Calculations on Cu4ScTiZr6 (No. 107) (biaxially strained by -1.2% in the (001) plane) with PBEsol yield a volume of 18.0 Å³/atom.

With r²SCAN, we obtain for Sc2S3 (scandium(III) sulfide) (No. 148) (at 1 GPa) a volume of 21.4 Å³/atom.

Calculations on delafossite cuprous aluminate (No. 166) (biaxially strained by +3% in the (10-10) plane) with LDA yield a volume of 10.0 Å³/atom. As measured, unstrained CuAlO2 (R-3m) has a volume of 10.04 Å³/atom (diffraction).

With HSE06, we obtain for HfPt2Ru2Sb4Ti3 (No. 5) a volume of 19.5 Å³/atom.

Calculations on L10 MnPd with PBEsol (remark: not the ground state) yield a volume of 14.4 Å³/atom. In the lab, it shows a volume of 14.84 Å³/atom (diffraction).

Calculations on rock-salt hafnium carbide (No. 225) (+0.5% axial strain in the [110] direction) with HSE06 yield a volume of 12.5 Å³/atom.

With rVV10, we obtain for ICl (iodine monochloride) (No. 63) (remark: doubtful: it relaxed to a cell whose proportions differ from the given one's by over 8%) a volume of 33.8 Å³/atom. When ICl (P21/c) is measured, the volume is 35.72 Å³/atom (diffraction).

Calculations on Hf2Sb3Sn (No. 115) with HSE06 yield a volume of 23.6 Å³/atom.

With HISS, we obtain for Al2MoZn (No. 119) a volume of 14.4 Å³/atom.

With PET-OMat-S (machine-learned potential), we obtain for GeLi2Te4Zn (No. 82) a volume of 30.7 Å³/atom.

Calculations on InNi6Ta (No. 123) with BEEF-vdW yield a volume of 12.9 Å³/atom.

Calculations on CuRu (No. 141) with r²SCAN yield a volume of 12.6 Å³/atom.

Calculations on MgTe (F-43m) with TM yield a volume of 33.1 Å³/atom. Measurements on MgTe (P63mc) find a volume of 32.42 Å³/atom (diffraction).

With LDA, we obtain for C2F6S (No. 11) (at 3 GPa) a volume of 11.0 Å³/atom.

Calculations on V2CuGa (P4/mmm) with revTPSS yield a volume of 12.7 Å³/atom.

With PBEsol, we obtain for WRuSiGe3 (Amm2) a volume of 14.5 Å³/atom.